DFT results

r2SCAN run on K₄CrAgAs₃ in P2₁/m, No. 11 finished: maximum atomic magnetic moment μ_max = 3.32 μ_B, volume magnetization μ_0M = 0.00 T, energy by which FM order is favored over the best competing order = -140.4 meV per magnetic atom
r2SCAN run on NiIn₂S₄ in Imma, No. 74 finished: maximum atomic magnetic moment μ_max = 1.43 μ_B, volume magnetization μ_0M = 0.00 T, energy by which FM order is favored over the best competing order = -34 meV per magnetic atom
r2SCAN run on EuSi(PO₄)₂ in R3̄, No. 148 (remark: the magnetic order is undecided) finished: maximum atomic magnetic moment μ_max = 6.87 μ_B, volume magnetization μ_0M = 0.61 T, energy by which FM order is favored over the best competing order = 0.0 meV per magnetic atom
r2SCAN+U+rVV10 run on LiMnO₂ in P2₁/c, No. 14 finished: maximum atomic magnetic moment μ_max = 3.36 μ_B, volume magnetization μ_0M = 0.00 T, energy by which FM order is favored over the best competing order = -22 meV per magnetic atom [experiment: LiMnO2 (Pmmn): ordered moment 3.69 μB (for Mn, at 11 K, by neutron diffraction, on a powder)]
PBE run on BaCo₂(AsO₄)₂ in P1̄, No. 2 finished: maximum atomic magnetic moment μ_max = 2.48 μ_B, volume magnetization μ_0M = 0.00 T, energy by which FM order is favored over the best competing order = -14 meV per magnetic atom [experiment: BaCo2(AsO4)2 (R-3): ordered moment 2.5 μB (single crystal, for Co, 1.8 K, VSM)]
r2SCAN run on Cs₂CrTiCl₆ in C2/m, No. 12 (remark: the magnetic order is undecided) finished: maximum atomic magnetic moment μ_max = 3.35 μ_B, volume magnetization μ_0M = 0.00 T, energy by which FM order is favored over the best competing order = -106 meV per magnetic atom
r2SCAN run on AgPd(SeO4)2 in P-1 finished: maximum atomic magnetic moment μ_max = 0.56 μ_B, volume magnetization μ_0M = 0.00 T, energy by which FM order is favored over the best competing order = -5 meV per magnetic atom
r2SCAN+rVV10 run on K₂Mn₂OS₂ in I4/mmm, No. 139 finished: maximum atomic magnetic moment μ_max = 3.99 μ_B, volume magnetization μ_0M = 0.00 T, energy by which FM order is favored over the best competing order = -125 meV per magnetic atom